Task: estimate the SevenNet-0 (machine-learned potential) result for SrZrO3 [C2/m].
Answer: V/N 15.9 A^3/atom
In experiments on SrZrO3 (Pnma), the volume is 13.79 Å³/atom (diffraction).

Q: What does PET-OMAD-S (machine-learned potential) give for NiAs-type MgSe?
A: The V/N is 20.3 A^3/atom.

Q: What does HSE06 give for Ca2PtAuN [P4/mmm]?
A: The V/N is 19.4 A^3/atom.

Q: What does PBEsol give for Hf2ZrCu [P4/mmm]?
A: The V/N is 19.1 A^3/atom.

Task: estimate the vdW-DF-C09 result for Sc3Pt2In [P4/mmm].
Answer: V/N 18.8 A^3/atom

Task: estimate the HSE06 result for Cs2SeI4 [I4/mmm] (-1.2% biaxial strain in the (001) plane).
Answer: V/N 53.3 A^3/atom

Task: estimate the HSE06 result for In3GaNAs3 [R3m].
Answer: V/N 24.1 A^3/atom

Task: estimate the PET-MAD-S 1.6 (machine-learned potential) result for LiScAuIn [F-43m].
Answer: V/N 18.2 A^3/atom

Q: What does rVV10 give for SbS [P-3m1]?
A: The V/N is 26.4 A^3/atom.

Q: What does PBEsol give for FeSi2 [Fm-3m] (+3.6% biaxial strain in the (001) plane)?
A: The V/N is 13.0 A^3/atom.
Measurements on unstrained FeSi2 (P4/mmm) find a volume of 12.88 Å³/atom (diffraction).

Q: What does PET-MAD-S 1.6 (machine-learned potential) give for ordered BaAl2Si1.5Sn0.5 [P-4m2]?
A: The V/N is 22.9 A^3/atom.

Q: What does mBEEF give for Cu2SiSe3 [Imm2]?
A: The V/N is 20.8 A^3/atom.

Task: estimate the PBEsol result for Ta2GaC MAX phase [P63/mmc] ((0001) plane strained biaxially by -1.2%).
Answer: V/N 13.8 A^3/atom

Task: estimate the OFR2 result for ScMgAl [Imma].
Answer: V/N 20.0 A^3/atom

Q: What does PET-OMat-S (machine-learned potential) give for V3Ru2Ir [C2/m]?
A: The V/N is 13.8 A^3/atom.

Task: estimate the SevenNet-0 (machine-learned potential) result for Rb3BAs2 [C2/c] (remark: doubtful: it relaxed to a cell whose proportions differ from the given one's by over 8%).
Answer: V/N 36.7 A^3/atom
In the lab, it shows a volume of 34.62 Å³/atom (diffraction).

Task: estimate the r2SCAN result for NbVAu2 [P4/mmm].
Answer: V/N 16.3 A^3/atom

Q: What does PBEsol give for V3Cu5 [Amm2] (remark: doubtful)?
A: The V/N is 12.1 A^3/atom.

Q: What does PBEsol give for Ba3MgO4 [Pm-3m]?
A: The V/N is 18.7 A^3/atom.

Q: What does M06-SX give for LaYV2O8 [I-4m2] (under an applied pressure of 12 GPa)?
A: The V/N is 13.2 A^3/atom.

Q: What does r2SCAN give for MgCdSe2 [R3m] (-1.2% uniaxial strain along [0001])?
A: The V/N is 27.4 A^3/atom.

Task: estimate the r2SCAN+D3(BJ) result for HgI [I4/mmm].
Answer: V/N 35.9 A^3/atom
As measured, HgI (I4/mmm) has a volume of 34.92 Å³/atom (150 K, diffraction).

Q: What does r2SCAN+D3(BJ) give for Mo3S3Se2Te [Cm] ((001) plane strained biaxially by -0.75%)?
A: The V/N is 19.9 A^3/atom.

Task: estimate the PET-MAD-S 1.6 (machine-learned potential) result for PbGeAs2 [I-42d] (remark: doubtful: it relaxed to a cell whose proportions differ from the given one's by over 8%).
Answer: V/N 26.8 A^3/atom